Calculated properties

MgCdHg2Se4 (P3m1)
functional: r2SCAN
V/N: 28.6 Å³/atom

Cu2SnS2Se (Cmc2_1, no. 36)
functional: BEEF-vdW
V/N: 22.3 Å³/atom

InGa3AsBi3 (Amm2, no. 38)
functional: AM05
V/N: 31.5 Å³/atom

C3I6 (P-1, no. 2)
functional: PET-OMAD-S+D3(BJ) (machine-learned potential)
V/N: 27.3 Å³/atom

Cd2Hg4S3Se3 (Cm, no. 8), -0.8% biaxial strain in the (100) plane
functional: WC
V/N: 27.1 Å³/atom

Ag-Al compound AgAl4 (R-3m, no. 166)
functional: HISS
V/N: 16.4 Å³/atom

Li2Ge4O9 (Pca2_1, no. 29)
functional: r2SCAN
V/N: 11.4 Å³/atom
observed: volume = 11.36 Å³/atom (298 K, diffraction)

tantalum arsenide TaAs (I4_1md, no. 109)
functional: HISS
V/N: 17.0 Å³/atom